Calculated properties

[GW (G₀W₀@r2SCAN)] tetragonal strontium hafnate, Pt substituting for Hf (PtHf), 12.5% Pt: calculated largest energy gap near the Fermi level = 4.303 eV, calculated energy separation between the highest filled and lowest empty states = 4.303 eV [measured: undoped SrHfO3 (cubic perovskite, Pm-3m): band gap 6.1 eV]
[BEEF-vdW] GdPt2Si2 in P4/nmm, (100) surface, 6.3 Å film (remark: doubtful: it includes the strain energy of another functional's geometry): specific surface energy = 1.36 J/m^2
[r²SCAN] Fe6IrGa in R-3m, neutral Fe vacancy (next to 4 Fe, 3 Ga and 1 Ir), 32-atom cell: N(E) within ~0.4 eV of E_F = 0.487 states/eV per atom, electron spin polarization in an energy window around E_F = -24.99 %, net spin magnetization integrated over the cell = 66.41 μ_B, maximum local spin moment = 3.031 μ_B
[r²SCAN] monoclinic CsI2 in C2/m: Hill-averaged shear modulus G_H = 2.46 GPa, VRH-averaged elastic modulus E = 6.66 GPa, Poisson's ratio (Voigt–Reuss–Hill average) = 0.356, speed of sound (longitudinal, polycrystalline) = 1.726 km/s, transverse acoustic velocity v_T in polycrystalline form = 0.817 km/s, θ_D from the mean sound velocity = 70.65 K
[SevenNet-0 (machine-learned potential)] rhombohedral Ni4Co (10-11) surface in R-3m, 6.3 Å film: specific surface energy = 2.02 J/m^2
[GGA-PBEsol] Mg2SnSiP4 in I-4, (100) surface, 5.8 Å film: VBM depth below vacuum = 5.08 eV
[GGA-PBEsol] Ti5TaSb2 in P-4m2, neutral Ta-on-Ti antisite (site 1 of 2), 32-atom cell: N(E) within ~0.4 eV of E_F = 1.334 states/eV per atom
[GGA-PBEsol] tetragonal europium hydride bromide (EuHBr) in P4/nmm, Se substituting for Br (SeBr), 1 in 8: substitution energy E_sub = 0.17 eV
[optB88-vdW] tetragonal InRh4Mg5 in P4/mmm: N(E) within ~0.4 eV of E_F = 0.532 states/eV per atom
[HSE] tetragonal SnAg4Ba2Ge3 in P-4m2, neutral Ag vacancy (VAg) (site 2 of 3), 40-atom cell, from the pure elements (remark: doubtful: it includes the strain energy of another functional's geometry): energy of formation = 1.28 eV
[PBEsol+DMFT] cubic perovskite NbBaO3, Mn substituting for Nb (MnNb), 25% Mn: maximum PM-phase persistent d-shell moment = 4.803 μ_B, maximum short-time (τ = 0) d-shell moment = 4.823 μ_B
[TM] RhAs in Pnma, (100) surface, 8.4 Å film: N(E) within ~0.2 eV of E_F = 0.628 states/eV per atom
[r²SCAN] triclinic Cu5Si2S7 in P1, As substituting for Si (AsSi), 1 in 4: a-axis lattice constant = 5.264 Å, b lattice parameter = 6.353 Å, lattice constant c = 8.228 Å, mean dopant–neighbour distance over the 4 closest atoms = 2.306 Å, relative change in volume per atom = 1.446 %
[optB88-vdW] Cu5Ag4, (001) film, about 12 Å thick ({531} on the underlying cubic axes), with Pt for the outermost Ag: N(E) within ~0.2 eV of E_F = 0.316 states/eV per atom
[r2SCAN+SOC] trigonal MoTiSiC3 in P3m1, neutral C-on-Si antisite defect (CSi) (site 1 of 2), 48-atom cell: N(E) within ~0.4 eV of E_F = 0.225 states/eV per atom
[HSE] tetragonal InFeZr2 (1 1 0) surface in P4/mmm, 11.1 Å film (remark: doubtful): work function Φ = 3.97 eV
[r²SCAN] Sc3Pt2Zn9 in C2/m: a-axis lattice constant = 13.28 Å, b lattice parameter = 8.527 Å, lattice constant c = 4.172 Å
[rev-vdW-DF2] monoclinic VMoS4 in C2/m, sheet, 2 layers: work function Φ = 6.20 eV
[LDA] monoclinic Ga2SeTe2 in Cc, P substituting for Se (PSe), 1 in 6: net spin magnetization integrated over the cell = 0.999 μ_B, maximum local spin moment = 0.743 μ_B
[GGA-PBEsol] Cu2NiGeO5 in C2/m: N(E) within ~0.4 eV of E_F = 0.334 states/eV per atom, electron spin polarization in an energy window around E_F = -8.60 %, maximum local spin moment = 1.524 μ_B
[r2SCAN+SOC] trigonal AuPd2Se3 in P-3m1: N(E) within ~0.4 eV of E_F = 0.335 states/eV per atom
[HSE03] monoclinic gadolinium niobate (GdNbO4) in P2/c, (0 1 0) surface plane, 10.9 Å film: calculated bandgap energy = 4.45 eV [measured: GdNbO4 (C2/c): optical gap 4.93 eV (from a fit that allows for excitons, at an unstated temperature, by diffuse reflectance, on a powder)]
[MACE-MPA-0+D3(BJ) (machine-learned potential)] monoclinic ZrLi2Na2S3O in Cm: heat of formation = -1.73 eV/atom
[HSE] tetragonal Co5Rh4 in I4/mmm: calculated bandgap energy = 0.00 eV
[PET-MAD-S 1.6 (machine-learned potential)] monoclinic GaKTe2 in C2/m: cell volume per atom = 31.1 Å³ per atom
[GGA-PBEsol] hexagonal Cu3TiTa3 in P-6m2: cell volume per atom = 14.8 Å³ per atom
[GGA-PBEsol] ordered Sn0.5Ge0.5Se, Bi substituting for Se (BiSe) (next to 2 Ge and 1 Sn) in a sheet, 1 in 16 (remark: doubtful): substitution energy E_sub = 1.42 eV
[GGA-PBEsol] tetragonal ZnNi4Ca2P3 in P-4m2, neutral Ni vacancy (VNi) (site 2 of 3), 30-atom cell: N(E) within ~0.4 eV of E_F = 0.510 states/eV per atom
[r²SCAN] trigonal Sn6Cu3Au2Co in P3m1, neutral Sn vacancy (VSn) (site 3 of 6), 36-atom cell: avg. 1NN radial relaxation around the defect (+ outward, − inward) = -0.045 Å, largest displacement magnitude among host-lattice atoms = 0.087 Å
[GGA-PBEsol] Hf2TiMoSi2 in P21/m: θ_D from the mean sound velocity = 422.4 K
[HSE] monoclinic ZnBa2O3 in C2/c, Si substituting for O (SiO) (site 1 of 4), 1 in 12: calculated largest energy gap near the Fermi level = 1.710 eV, calculated energy separation between the highest filled and lowest empty states = 1.710 eV
[PET-OMat-S (machine-learned potential)] trigonal Al9Pd13 in P-3m1, Pt substituting for Pd (PtPd) (site 1 of 4), 1 in 26: substitution energy E_sub = -0.16 eV